Simulation summary

| crystal | space group | functional | remark | result | expt. |
|---|---|---|---|---|---|
| KIr(PO4)2 | #12 | r2SCAN | - | calculated minimum direct band gap 0.46 eV | - |
| Ba2AlWO6 | #139 | HSE06 | - | calculated minimum direct band gap 1.29 eV | - |
| Li5AmO5 | #12 | HSE06 | - | calculated minimum direct band gap 3.24 eV | - |
| murdochite-type Ni6MnO8 | - | GW (G₀W₀@r²SCAN) | - | calculated minimum direct band gap 2.90 eV; calculated Eg (with SOC) 2.83 eV; energy separation between the spin-up and spin-down valence band maxima 0.04 eV; energy separation between the spin-up and spin-down conduction band minima 0.43 eV; Z_VBM 0.68; Z factor at the conduction band edge 0.70 | - |
| AgZnGaTe3 | #8 | GW (G₀W₀@r²SCAN) | - | calculated minimum direct band gap 1.11 eV; Z_VBM 0.75; Z factor at the conduction band edge 0.77; calculated Eg (with SOC) 1.00 eV; calculated minimum direct band gap with spin-orbit coupling 1.00 eV | - |
| ordered Rb0.5K0.5NpCl4 | #2 | HSE06 | - | calculated minimum direct band gap 3.76 eV | - |
| Dy4Te3S4 | #12 | r²SCAN+rVV10 | 4f levels left out | calculated minimum direct band gap 1.68 eV; calculated Eg (with SOC) 1.59 eV; calculated minimum direct band gap with spin-orbit coupling 1.61 eV | - |
| Sc2(SeO3)3·3H2O | #161 | HSE06 | - | calculated minimum direct band gap 6.31 eV; calculated Eg (with SOC) 6.30 eV | - |
| Ba3Pd2ThO9 | #164 | HSE06 | - | calculated minimum direct band gap 1.82 eV; calculated Eg (with SOC) 1.78 eV; calculated minimum direct band gap with spin-orbit coupling 1.78 eV | - |
| CaCu3V4O12 | #148 | HSE06 | - | calculated minimum direct band gap 1.86 eV | - |
| BaTaAsO6 | #149 | HSE06 | - | calculated minimum direct band gap 4.11 eV; calculated Eg (with SOC) 4.09 eV; calculated minimum direct band gap with spin-orbit coupling 4.09 eV | - |
| CaSF | Cmce | HSE06 | - | calculated minimum direct band gap 3.26 eV; calculated Eg (with SOC) 2.42 eV | - |
| Cm2O3 | P-3m1 | HSE06 | - | calculated minimum direct band gap 4.53 eV; calculated Eg (with SOC) 3.92 eV | - |
| K2BaCeBr8 | #47 | HSE06 | - | calculated minimum direct band gap 1.27 eV; calculated Eg (with SOC) 1.02 eV | - |
| Ca3Rh(CN)3 | #176 | r2SCAN | - | calculated minimum direct band gap 1.23 eV | - |
| NaPuCl5 | C2/c | r²SCAN+U | - | calculated minimum direct band gap 1.36 eV; calculated Eg (with SOC) 1.38 eV | - |
| ordered Hg0.5Zn0.5I | #67 | HSE06 | - | calculated minimum direct band gap 2.57 eV; calculated Eg (with SOC) 2.44 eV; calculated minimum direct band gap with spin-orbit coupling 2.44 eV | - |
| ordered K1.5Na0.5AgSb | #6 | HSE06 | - | calculated minimum direct band gap 1.83 eV; calculated Eg (with SOC) 1.45 eV; calculated minimum direct band gap with spin-orbit coupling 1.78 eV | - |
| Ni(NO3)2·2H2O | P21/c | HSE06 | - | calculated minimum direct band gap 5.15 eV | - |
| BaSm2CuO5 | #62 | HSE06 | 4f levels left out | calculated minimum direct band gap 3.72 eV | - |
| NaBaCrF6 | P312 | r²SCAN+U | - | calculated minimum direct band gap 4.24 eV | - |
| Na2NiAlO4 | #10 | r²SCAN+U | - | calculated minimum direct band gap 0.56 eV | - |
| C4H7BrINS2 | #9 | HSE06 | - | calculated minimum direct band gap 3.44 eV; calculated Eg (with SOC) 3.38 eV; calculated minimum direct band gap with spin-orbit coupling 3.38 eV | - |
| Al2Te2Se | Imm2 | r²SCAN+rVV10 | - | calculated minimum direct band gap 2.23 eV; calculated Eg (with SOC) 2.17 eV | - |
| ordered Mg0.5Cd0.5GeP2 | #82 | GW (G₀W₀@r²SCAN) | - | calculated minimum direct band gap 2.29 eV; Z_VBM 0.76; Z factor at the conduction band edge 0.79; calculated Eg (with SOC) 2.24 eV; calculated minimum direct band gap with spin-orbit coupling 2.28 eV | - |
| ordered Ba0.5Sr0.5TiO3 | #107 | GW (G₀W₀@r²SCAN) | - | calculated minimum direct band gap 3.56 eV; Z_VBM 0.74; Z factor at the conduction band edge 0.75; calculated Eg (with SOC) 3.56 eV; calculated minimum direct band gap with spin-orbit coupling 3.56 eV | Ba0.5Sr0.5TiO3 (alloy, Pm-3m): optical gap = 3.2 eV (film, spin-coated at 8000 rpm on Si(100), annealed 850 C, reflectance Tauc plot); Ba0.5Sr0.5TiO3 (alloy, Pm-3m): smallest direct gap = 3.96 eV (film, optical transmittance) |
| BiAl2SbO8 | #65 | HSE06 | - | calculated minimum direct band gap 2.18 eV; calculated Eg (with SOC) 2.23 eV; calculated minimum direct band gap with spin-orbit coupling 2.23 eV | - |
| CuC10N2H6Br6 | #2 | HSE06 | - | calculated minimum direct band gap 2.99 eV | - |
| MnPO4 | #2 | HSE06 | - | calculated minimum direct band gap 3.30 eV | - |
| Sr2GdBiO6 | #14 | HSE06 | - | calculated minimum direct band gap 3.94 eV; calculated Eg (with SOC) 3.59 eV | - |
| Na2BaNpCl8 | #10 | HSE06 | - | calculated minimum direct band gap 2.61 eV | - |
| TaO2F | #9 | r2SCAN | - | calculated minimum direct band gap 3.25 eV; calculated Eg (with SOC) 3.13 eV | TaO2F (Pm-3m): optical gap = 4.1 eV (powder, diffuse reflectance); TaO2F (perovskite-type with empty A site, Pm-3m): band gap = 4.1 eV (powder, diffuse reflectance) |